Calculated properties

- PrAlO3 (space group R-3c): AM05 bulk modulus 196 GPa
- Magnéli phase tetravanadium heptoxide: RPBE spin moment of V 1.30 μB
- 2H-WSe2 (space group P63/mmc), on the r2SCAN+rVV10 structure: G0W0 from r2SCAN computed band gap 1.47 eV [experiment: band gap = 1.2 eV (2H)]
- alpha-AgGaO2 (space group R-3m): r2SCAN+D4 isotropic shear modulus 48.6 GPa, isotropic Young's modulus 133 GPa, isotropic Poisson's ratio 0.365, elastic constant C11 267 GPa, elastic constant C12 96.4 GPa, elastic constant C13 81.8 GPa